First-principles data

We ran MACE-MPA-0 (machine-learned potential) on caesium dihydrogen phosphate in P2<sub>1</sub> and found that its volume is 15.6 Å³/atom. When it is measured, the volume is 14.64 Å³/atom (diffraction).
When Ba2ZrVO6 in P4/mmm is calculated with PET-OMat-S (machine-learned potential), the volume is 14.0 Å³/atom.